1. ordered NiGe0.5Si0.5 [Pmm2], (110) surface plane, 9.1-Å-thick slab: PBE surface energy σ 0.74 J/m^2
2. ordered GeS0.2Se0.4Te0.4 [Cm], (010) surface plane, 8.0-Å-thick slab: PBEsol surface energy σ 0.31 J/m^2
3. SrLi4N2 [I41/amd]: WC incompressibility 57 GPa
4. Mg4P2Se [P4/mmm]: PBE density of states N(E) averaged over approximately EF ± 0.4 eV 0.396 states/eV per atom
5. ordered Hf0.5Ti0.5O2 [Pc], neutral oxygen vacancy (site 1 of 4), 24 atoms/cell: PBEsol theoretical largest gap near EF 2.249 eV, theoretical energy gap between occupied and unoccupied states 0.605 eV; vs measured: Hf0.5Ti0.5O2 (orthorhombic, Pbcn): optical gap 3.42 eV (nanostructure, nanocrystalline sputtered film, allowed indirect transition, optical transmission)
6. Na2H6SnO6 [R-3], nanosheet, 1L: vdW-DF-C09 valence band maximum below the vacuum level 6.08 eV
7. Al2AsN [Cm], (010) surface, 5.4 Å film: r2SCAN mean nearest-neighbour distance 1.972 Å, geometric slab thickness excluding atomic radii 4.487 Å, separation of the closest pair of atoms 1.773 Å
8. Sn3CuAu2 [R-3c], (11-20) surface plane, 11.1-Å-thick slab: PET-OMAD-S (machine-learned potential) surface energy σ 0.72 J/m^2
9. CaF2-type cobalt disilicide, (110) surface plane, 7.5-Å-thick slab: PBE WF 4.99 eV; vs measured: CoSi2 (Fm-3m): work function 4.55 eV (polycrystal)
10. HfWO5 [Pmc21], neutral W-on-Hf antisite, 28-atom cell, from the pure elements: r2SCAN (remark: doubtful: it includes the strain energy of another functional's geometry) formation energy E_f 5.77 eV
11. hexagonal vanadium disilicide, (0001) surface plane, 8.5-Å-thick slab: PBE WF 4.12 eV; vs measured: VSi2 (P6422): work function 4.63 eV (photoemission in ultrahigh vacuum)
12. nickel monosulfide (NiS), (001)-cut slab, around 14 angstroms thick, outermost sulfur swapped out for selenium: PBEsol density of states N(E) averaged over approximately EF ± 0.2 eV 0.736 states/eV per atom
13. Nb2TiCN2 [Imm2]: PBEsol volume 10.3 Å³ per atom
14. BeTeO4 [I-4]: r2SCAN unit-cell parameter a 4.911 Å, lattice parameter c 7.362 Å
15. digold trioxide (Au2O3) [Fdd2], (010) surface plane, 9.6-Å-thick slab: SevenNet-0 (machine-learned potential) surface energy σ 0.69 J/m^2
16. CrTiO4 [Pmn21], (100) surface plane, 7.3-Å-thick slab: r2SCAN valence band maximum below the vacuum level 6.08 eV
17. ordered Si0.5Ge0.5C [P-4m2], neutral carbon vacancy (next to 4 Si), 32 atoms per supercell, pure elements as reference: PBEsol+D3(BJ) (remark: doubtful: it includes the strain energy of another functional's geometry) formation energy E_f 4.22 eV
18. MoReS4 [Cm], sheet, 2 layers: PBE+D3(BJ) cleaving energy 0.59 J/m^2
19. Ba2LaTaO6 [C2/m]: PBEsol volume 15.8 Å³ per atom
20. Mg5ZnO6 [Cm], neutral Mg vacancy (site 5 of 5), 36-atom cell: LDA net spin magnetisation per cell 0.000 μB, maximum local spin moment 0.000 μB
21. hexagonal zinc(II) sulfide, neutral hydrogen at an interstitial site, in-plane strain: -0.5% biaxial, plane: (0001), cell size: 36 atoms, μ_Zn at the Zn-rich limit: PBE formation energy E_f 2.35 eV
22. BiSbSeTe2 [R3m], nanosheet, 2 layers thick: PET-OMat-S+D3(BJ) (machine-learned potential) cleaving energy 0.40 J/m^2
23. α-titanium(III) chloride [R-3], neutral hydrogen at an interstitial site, 32 atoms/cell: PBE+D3(BJ) density of states N(E) averaged over approximately EF ± 0.4 eV 0.467 states/eV per atom, electron spin polarization in an energy window around EF 85.09 %, net spin magnetisation per cell 7 μB, maximum local spin moment 0.728 μB
24. ordered Mg0.5Zn0.5SiAs2 [I-4]: PBEsol+D3(BJ) (remark: doubtful: it includes the strain energy of another functional's geometry) mixing energy relative to ZnSiAs2 and MgSiAs2 in the I-42d structure 16.46 meV/atom
25. In3Ag12Au [Pmmm]: r2SCAN density of states N(E) averaged over approximately EF ± 0.4 eV 0.281 states/eV per atom
26. ZrO2 [P42/nmc], (100) surface, 3.6 Å film: WC valence band maximum below the vacuum level 6.23 eV
27. hafnium dioxide (HfO2), (001)-cut slab, approximately 13 Å thick: PBE electron affinity χ 2.35 eV
28. Al4P2AsSb [Cm]: PBE volume 23.6 Å³ per atom
29. SnGeSiN4 [P21/m], (010) surface plane, 6.2-Å-thick slab: HSE06@PBE valence band maximum below the vacuum level 6.68 eV
30. rocksalt scandium mononitride, (001) surface plane, 8.9-Å-thick slab: PBEsol surface energy σ 1.35 J/m^2
31. c-boron monophosphide, (110) surface plane, 14.4-Å-thick slab: HSE06 valence band maximum below the vacuum level 6.05 eV
32. fluorite-type In2Pt: revTPSS density of states N(E) averaged over approximately EF ± 0.4 eV 0.372 states/eV per atom